[DFT (PBEsol)] Li2LaYSe4 (P2/m): V/N = 23.6 A^3/atom
[PET-MAD-S 1.6 (machine-learned potential)] Ca3NBi (P63/mmc): V/N = 25.2 A^3/atom [expt.: Ca3NBi (Pm-3m): volume = 23.36 Å³/atom (diffraction)]
[DFT (PBEsol)] Ca2AgAu3In2 (P-4m2): V/N = 20.6 A^3/atom
[DFT (r2SCAN)] PbBiO2F (P21/m), +1.5% strain applied along the [001] axis: V/N = 18.3 A^3/atom
[HISS] HgMg4Se2Te3 (R3m): V/N = 30.8 A^3/atom
[DFT (r2SCAN)] InSn (P4/mmm): V/N = 26.9 A^3/atom
[DFT (PBEsol)] Al2CO (I-42d): V/N = 11.2 A^3/atom
[hybrid DFT (HSE06)] CsLaTe2 (R3m), -2.4% strain applied along the [11-20] axis: V/N = 43.3 A^3/atom
[HSEsol] In2GaTe2Se (P-3m1), +3% (11-20) biaxial strain: V/N = 26.6 A^3/atom
[SevenNet-l3i5 (machine-learned potential)] Pb3CdTe3S (Pmmm): V/N = 31.6 A^3/atom
[HSE06+D3(BJ)] gallium(III) sulfide (C2/m): V/N = 21.8 A^3/atom [expt.: Ga2S3 (Cc): volume = 21.34 Å³/atom (294 K, diffraction)]
[SevenNet-0+D3(BJ) (machine-learned potential)] BaBeGeO4 (Cm): V/N = 14.6 A^3/atom
[r2SCAN+rVV10] Zr2CO (R-3m), P = 4 GPa: V/N = 12.3 A^3/atom
[SevenNet-0 (machine-learned potential)] ZrSiC2 (R3m): V/N = 13.4 A^3/atom
[DFT (LDA)] BaSr2CaSe4 (Cmmm), +1.5% (010) biaxial strain: V/N = 29.7 A^3/atom
[PET-OMAD-S (machine-learned potential)] TaNb2MoP4 (P3m1): V/N = 15.1 A^3/atom
[GFN1-xTB (tight binding)] TiSi3C4 (R3m), P = 8 GPa: V/N = 10.9 A^3/atom
[DFT (PBEsol)] β-nickel diarsenide: V/N = 16.0 A^3/atom [expt.: volume = 16.29 Å³/atom (diffraction)]
[DFT (r2SCAN)] ZnCd3O4 (P-43m): V/N = 15.2 A^3/atom
[PBEsol+D3] Na3SeF (Pm-3m): V/N = 17.7 A^3/atom
[PET-OMat-S (machine-learned potential)] In4Sn (C2/m), +1.5% (001) biaxial strain: V/N = 28.0 A^3/atom
[DFT (r2SCAN)] KLuO2 (P63/mmc): V/N = 15.3 A^3/atom
[N12] Zr2Ru3Si (R-3m): V/N = 15.8 A^3/atom
[r2SCANh+SOC] GaAlIn3BAs6 (Cm): V/N = 23.6 A^3/atom
[SevenNet-l3i5 (machine-learned potential)] SnGe3 (R3m), +1% biaxial strain in the (0001) plane: V/N = 26.6 A^3/atom
[DFT (LDA)] Pb3SnS4 (R-3m), -1.2% biaxial strain in the (0001) plane: V/N = 23.9 A^3/atom
[r2SCAN+rVV10] Zr3S4Te2 (P-3m1), +0.5% biaxial strain in the (0001) plane: V/N = 25.7 A^3/atom
[DFT (LDA)] LaYGaAl (Amm2): V/N = 25.0 A^3/atom
[DFT (r2SCAN)] BaLa2SnO6 (R3), -1.5% strain applied along the [0001] axis: V/N = 16.8 A^3/atom
[DFT (PBEsol)] Sc4AlN5 (Immm): V/N = 10.6 A^3/atom
[DFT (r2SCAN)] Cu3SbS2Te2 (Cmm2): V/N = 23.2 A^3/atom
[DFT (LDA)] CaAgZnSi2 (I-4m2): V/N = 17.5 A^3/atom